{"formula": "Co3 Mn1", "sg": "R-3m, No. 166", "case": "biaxially strained by -1.5% in the (0001) plane", "xc": "SevenNet-0 (machine-learned potential)", "mean atomic volume [Å3/atom]": 10.0}
{"formula": "Hf1 N1 Zr1", "sg": "Pm, No. 6", "xc": "AM05", "remark": "doubtful: it includes the strain energy of another functional's geometry", "heat of formation [eV per atom]": -1.30}
{"formula": "Mg2 S4 Se1 Zn3", "sg": "R3m, No. 160", "xc": "GGA-PBEsol", "conduction-band effective mass [m_e]": 0.18}
{"formula": "open-framework silicon (Si24)", "xc": "SCC-DFTB (tight binding)", "remark": "without LO-TO splitting", "maximum zone-center phonon frequency (no LO-TO splitting) [cm-1]": 523, "measured": "Si (Fd-3m): highest zone-centre phonon 520 cm⁻¹ (Raman scattering)"}
{"formula": "Ge3 Si2 Sn1", "sg": "Cc, No. 9", "xc": "GGA-PBEsol", "orientationally averaged effective hole mass (harmonic average) [m_e]": 0.097}
{"formula": "Ba3 O9 Sr1 Ta2", "sg": "P-3m1, No. 164", "case": "biaxially strained by -3% in the (0001) plane", "xc": "MACE-MPA-0 (machine-learned potential)", "mean atomic volume [Å3/atom]": 15.7, "measured": "unstrained Ba3 O9 Sr1 Ta2 (P63/mmc): volume 16.34 Å³/atom (diffraction)"}
{"formula": "copper peroxide", "sg": "Cmcm, No. 63", "case": "P = 5 GPa", "xc": "r²SCAN+D3(BJ)", "maximum distance from Cu to its first-shell neighbors [Å]": 2.022, "volume change [%]": -3.099}
{"formula": "Na1 P1 Zn1", "sg": "P4/nmm, No. 129", "case": "+1.5% [001] uniaxial strain", "xc": "r²SCAN", "computed electronic band gap [eV]": 1.36}
{"formula": "Co1 Ni1 Si6 Ti1", "sg": "P3m1, No. 156", "xc": "SevenNet-0 (machine-learned potential)", "heat of formation [eV per atom]": -0.40}
{"formula": "Cs1 F6 Rb2 Sc1", "sg": "I4/m, No. 87", "case": "biaxially strained by -2.4% in the (110) plane", "xc": "r²SCAN", "remark": "doubtful", "orientationally averaged effective hole mass (harmonic average) [m_e]": 3.569}
{"formula": "Hg1 O3 Zn2", "sg": "R3, No. 146", "case": "+3.6% biaxial (0001) strain at constant perpendicular cell length", "xc": "GGA-PBEsol", "strain energy per atom [meV/atom]": 22.31, "avg. in-plane stress (+ = tension) [GPa]": 7.241}
{"formula": "Ge1 Ir1 Ni1 Si1", "sg": "Pmn2_1, No. 31", "xc": "GGA-PBE", "DOS near EF (about ±0.2 eV) [states/eV per atom]": 0.190}
{"formula": "SiGe", "sg": "Pmma", "case": "-2% biaxial strain in the (100) plane", "xc": "HSEsol", "computed electronic band gap [eV]": 0.70, "measured": "Si0.5Ge0.5 (alloy, amorphous): optical gap 1.43 eV (film, hydrogenated a-Si,Ge:H, about 50 at.% Ge, magnetron sputtered, Tauc plot)"}
{"formula": "Mg1 Se4 Zn3", "sg": "Cm, No. 8", "xc": "HSE06@PBE", "computed smallest direct gap [eV]": 2.339}
{"formula": "HfSnO4", "sg": "P-4m2", "case": "at 5 GPa", "xc": "HSE06@PBE", "computed smallest direct gap [eV]": 3.825}
{"formula": "C3 Nb4 Ta2", "sg": "P-3m1, No. 164", "case": "+0.75% [1-100] uniaxial strain", "xc": "SevenNet-l3i5 (machine-learned potential)", "mean atomic volume [Å3/atom]": 14.3}